DFT results

compound  symmetry  system  method  remark  result  expt.
ZrNi3S3  R-3  Al substitutional on Ni, 1 in 12  vdW-DF  -  mean density of states in a window of roughly ±0.4 eV centred on E_F 0.620 states/eV per atom; spin polarisation of the electronic states near the Fermi level -9.49 %; cell spin magnetic moment 1.899 Bohr magnetons; highest spin magnetic moment among all atomic sites 0.292 Bohr magnetons  -
Ti2Al2Hf2C5  R-3m  B substitutional on C (5-fold site), 1 in 15  r²SCAN  -  lattice constant a 3.353 Å; c 41.51 Å; average distance from the dopant site to its 5 nearest neighbors 2.043 Å; per-atom volume change ΔV/V_0 1.024 %  -
Hf2Ta2C3  R3m  -  r2SCAN+SOC  -  mean density of states in a window of roughly ±0.2 eV centred on E_F 0.293 states/eV per atom  -
ordered Sr0.5Ca0.5Ga  Amm2  -  GGA-PBEsol  -  lattice constant a 4.427 Å; b-axis lattice constant 4.099 Å; c 12.00 Å; theoretical density 4.074 g/cm3; avg. NN distance r_NN 2.932 Å; shortest nearest-neighbor distance 2.688 Å  -
Zr2TaSe6  R-3  2D sheet, 1 layer  r2SCAN+D3(BJ)  doubtful: the average over energy may be far from the value at the Fermi level itself, and can even change the other way  mean density of states in a window of roughly ±0.2 eV centred on E_F 0.434 states/eV per atom  -
SrMoF6(001) surface  Fm-3m  13.0 Å film  GGA-PBEsol  -  work function Φ 4.64 eV  -
Sc2FeIn(110) surface  P4/mmm  4.5 Å film  LDA  -  work function Φ 3.03 eV  -
UPtAl(10-10) surface  P-62m  17.8 Å film  LDA  -  mean density of states in a window of roughly ±0.2 eV centred on E_F 2.160 states/eV per atom; spin polarisation of the electronic states near the Fermi level 67.98 %; highest spin magnetic moment among all atomic sites 2.163 Bohr magnetons  -
Rb4BeP2  R-3m  -  r2SCAN+SOC  -  electron band mass 0.32 m_e  -
Ca2Pd3  Cmce  (110) surface, 7.0 Å film  GGA-PBEsol  -  surface energy γ 1.26 J m-2  -
ordered W0.25Mo0.75STe  P-6m2  Se substitutional on S (next to 3 Mo), 1 in 16  LDA  doubtful: it includes the strain energy of another functional's geometry  substitutional energy 0.57 eV  -
SrB4O7 (strontium tetraborate)  Pmn21  H substitutional on O (site 3 of 4), 1 in 28  r²SCAN  doubtful: the cell isn't fully relaxed  cell spin magnetic moment 1 Bohr magnetons; highest spin magnetic moment among all atomic sites 0.192 Bohr magnetons  -
HfAg8  I4/mmm  -  vdW-DF2  -  mean density of states in a window of roughly ±0.4 eV centred on E_F 0.551 states/eV per atom  -
wurtzite cadmium sulfide  P63mc  W substitutional on Cd, 1 in 18  GGA-PBEsol  doubtful  substitutional energy 4.01 eV  -
Ti2OF5  Imm2  -  HISS  doubtful: the cells may differ in a second way, such as a distortion that only some of them made, so their differences needn't come from the stated change  mean density of states in a window of roughly ±0.4 eV centred on E_F 0.170 states/eV per atom; highest spin magnetic moment among all atomic sites 0.380 Bohr magnetons  -
Ta2VO6  P42/mnm  Zr substituting for Ta, 1 in 8  HSE  not the ground state  calculated maximum gap around the Fermi energy 0.938 eV; calculated energy gap between occupied and unoccupied states 0.000 eV; cell spin magnetic moment 11 Bohr magnetons; highest spin magnetic moment among all atomic sites 2.245 Bohr magnetons  -
Nd2Fe2O3Se2  I4/mmm  -  GGA-PBEsol  -  lattice constant a 3.935 Å; c 18.00 Å; theoretical density 7.222 g/cm3; avg. NN distance r_NN 2.258 Å; shortest nearest-neighbor distance 1.967 Å  a = 4.03 Å (powder X-ray diffraction)
ordered Ge0.5Si0.5O2  Cm  -  GGA-PBEsol  -  calculated maximum gap around the Fermi energy 4.441 eV; calculated energy gap between occupied and unoccupied states 4.441 eV  -
Nb3SiN  Cmcm  -  GGA-PBEsol  -  mean density of states in a window of roughly ±0.2 eV centred on E_F 0.434 states/eV per atom; G_Hill 123.7 GPa; E_VRH 317.2 GPa; VRH Poisson's ratio 0.282; polycrystalline longitudinal sound velocity 7.277 km/s; shear sound speed (polycrystalline) 4.008 km/s  -
SrLaAgSe3  Cmcm  neutral H interstitial defect, 36-atom cell  HSE  -  calculated maximum gap around the Fermi energy 1.116 eV; calculated energy gap between occupied and unoccupied states 0.000 eV  -
Mg6SiO8  Fm-3m  Au substitutional on Mg, 1 in 12  SevenNet-0 (machine-learned potential)  -  substitutional energy 6.97 eV  -
Si7C(100) surface  I-42m  10.3 Å film  HISS  -  valence band maximum below the vacuum level 5.16 eV  -
Cr5NiS8(100) surface  P-1  10.1 Å film  PET-OMat-S (machine-learned potential)  not the ground state  surface energy γ 0.36 J m-2  -
InGaSe3  Cmc21  -  HSEsol  -  calculated band gap 1.68 eV  -
PdAu4Ag4(110) surface  I4/mmm  12.2 Å film  AM05  -  mean density of states in a window of roughly ±0.2 eV centred on E_F 0.255 states/eV per atom  -
Na2LiMoO3F3  R3  -  GGA-PBEsol  -  G_Hill 25.16 GPa; E_VRH 64.87 GPa; c11 89.27 GPa; c12 33.41 GPa; c13 32.77 GPa; c33 84.85 GPa  -
Rh2NiAl(110) surface  Fm-3m  8.3 Å film  HISS  -  total magnetic moment per atom 0.51 μ_B/atom  -
Si8CGe7  Pmm2  Ga substitutional on Si (site 4 of 6), 1 in 16  r2SCAN+rVV10  -  substitutional energy 0.57 eV  -
Nb2Pt(101) surface  I4/mcm  8.0 Å film  r²SCAN  -  work function Φ 4.25 eV  -
Ag7Cu2  P-1  -  r²SCAN  -  atomic volume 16.1 Å3/atom  -
Mg5TiIr6  -  (001) slab, about 13 Å thick ({110} on the underlying cubic axes)  HSE12s  -  calculated band gap 0.00 eV  -
LuCuIn(10-10) surface  P-62m  12.6 Å film  AM05  doubtful: it includes the strain energy of another functional's geometry  surface energy γ 1.69 J m-2  -